Q: What does PBE give for orthorhombic As1 Ca1 I1 Ti1 (Pmm2)?
A: The electronic DOS in a window of about ±0.2 eV centered on the Fermi energy is 0.460 states/eV per atom, the mean Fermi speed is 1.621 10⁵ m/s, the spin polarization near the Fermi level is 94.21 % and the maximum local spin moment is 1.345 Bohr magnetons.

Task: estimate the LAK result for tetragonal Ag1 Ca2 Co1 (P4/mmm) (remark: doubtful: it includes the strain energy of another functional's geometry).
Answer: enthalpy of formation 0.13 eV per atom

Task: estimate the SevenNet-l3i5 (machine-learned potential) result for rhombohedral C1 Nb1 Si1 Ti1 (R3m) (at a pressure of 10 GPa).
Answer: volume 12.8 Å^3/atom

Task: estimate the PBEsol result for tetragonal Au1 Co1 Fe2 (P4/mmm) ((110) biaxial strain, ε = -3%).
Answer: electronic DOS in a window of about ±0.2 eV centered on the Fermi energy 0.919 states/eV per atom, mean Fermi speed 2.851 10⁵ m/s, spin polarization near the Fermi level -64.57 % and maximum local spin moment 2.642 Bohr magnetons

Q: What does HSE06@PBE give for orthorhombic I1 Sb1 Se1 (Pnma)?
A: The calculated band gap is 1.95 eV.
As measured, it has an optical gap of 1.63 eV (optical absorption).

Q: What does r²SCAN give for trigonal As3 B1 Ga2 (P3m1) (at a pressure of 0.5 GPa)?
A: The calculated band gap is 0.34 eV.

Q: What does PET-OMAD-S (machine-learned potential) give for rhombohedral B2 N1 P1 (R3m) ((0001) biaxial strain, ε_∥ = +1.5%, ε_⊥ = 0)?
A: The energy difference ΔE with respect to the unstrained lattice is 5.734 meV per atom and the average in-plane stress (tensile positive) is 6.926 GPa.

Task: estimate the r²SCAN result for γ-TiCu (P4/nmm).
Answer: volume 14.2 Å^3/atom
In experiments on it, the volume is 14.22 Å³/atom (diffraction).